Formula & Symmetry & Case & Method & Remark & Result & expt. \\
\hline
MoCr3B4 & Pm & - & GGA-PBEsol & - & atomic volume 8.7 Å^3/atom & - \\
GaAlP₂ & R3m & - & r²SCAN & - & mass per unit volume 3.236 g/cc; average nearest-neighbor distance ⟨dNN⟩ 2.363 Å; unit-cell parameter a 3.862 Å; lattice constant c 37.82 Å; avg. NN distance at the P site (4 neighbors) 2.365 Å & - \\
Rb₂CaSe₂O₈ & R-3m & on the lattice of Rb2PbSe2O8 & r²SCAN & - & me* 0.52 m0 & - \\
Ir₃Co₄Ni & P4mm & - & PBEsol+DMFT & - & maximum PM-phase persistent d-shell moment 0.973 Bohr magnetons; largest instantaneous d-shell moment m_inst 1.671 Bohr magnetons; quasiparticle mass renormalisation 1.944 & - \\
MoCo5 & Cmmm & - & r²SCAN & - & mass per unit volume 9.525 g/cc; average nearest-neighbor distance ⟨dNN⟩ 2.466 Å; unit-cell parameter a 3.521 Å; b lattice parameter 10.94 Å; lattice constant c 3.536 Å; avg. NN distance at the Mo site (12 neighbors) 2.551 Å & - \\
Au₃Ni₄In₂ & C2/m & - & HSE03+SOC & - & electronic density of states near the Fermi level (within about 0.2 eV) 0.341 states/eV per atom & - \\
magnesium scandium sulfide thiospinel & - & - & PBE0 & - & calculated Eg (direct) 3.319 eV & band gap 3.0 eV (powder, 300 K, optical) \\
Pb₄ZnS₄Se & R3m & - & r²SCAN & - & mass per unit volume 5.751 g/cc; average nearest-neighbor distance ⟨dNN⟩ 2.652 Å; unit-cell parameter a 4.053 Å; lattice constant c 67.08 Å; avg. NN distance at the Pb site (4 neighbors) 2.898 Å & - \\
AuPd2InSn4 & P-3m1 & - & HSE & - & atomic volume 22.6 Å^3/atom & - \\
Ti₂RuNiBi₂ & I-42d & +1.6% biaxial strain in the (001) plane & HSE & - & calculated Eg (direct) 0.802 eV; hole effective mass (harmonic mean over directions) 0.560 m0; strain-induced change in total energy 6.830 meV per atom; mean in-plane stress σ∥ (positive = tensile) 3.529 GPa & - \\
Cu₂ZnSnS₃Se & Cc & +1% biaxial strain in the (001) plane & r²SCAN & - & electronic density of states near the Fermi level (within about 0.4 eV) 0.286 states/eV per atom; strain-induced change in total energy 1.151 meV per atom; mean in-plane stress σ∥ (positive = tensile) 1.046 GPa & - \\
C₃H₁₂AlN & R3m & +3.6% biaxial strain in the (11-20) plane & v2-sregTM & doubtful & hole effective mass (harmonic mean over directions) 3.399 m0 & - \\